| Formula | Symmetry | Case | Theory | Volume per atom [A^3/atom] | experimental value |
|---|---|---|---|---|---|
| MoSeTe | P-6m2 | (0001) in-plane biaxial strain of +1.5% | PBE+D3(BJ) | 22.2 | - |
| TiTaW2N4 | P3m1 | at 6 gigapascals | PBE | 12.0 | - |
| ordered Cs3Cd0.5Zn0.5Cl5 | I-42m | - | PET-OMat-S (machine-learned potential) | 37.7 | - |
| HfPtSi | Pnma | - | PBE | 16.3 | volume = 15.91 Å³/atom (diffraction) |
| NaH2N | I-4 | at 2 gigapascals | PET-OMat-S (machine-learned potential) | 11.3 | NaH2N (Fddd) at ambient pressure: volume = 11.79 Å³/atom (diffraction) |
| MgYGaO4 | I4mm | - | MACE-MPA-0+D3(BJ) (machine-learned potential) | 11.5 | - |
| Ge2SnSiO8 | Pmmm | - | SevenNet-0 (machine-learned potential) | 10.1 | - |
| ordered Hf0.25Zr0.75Se2 | C2/m | -1.2% [100] uniaxial strain | r2SCAN | 25.9 | - |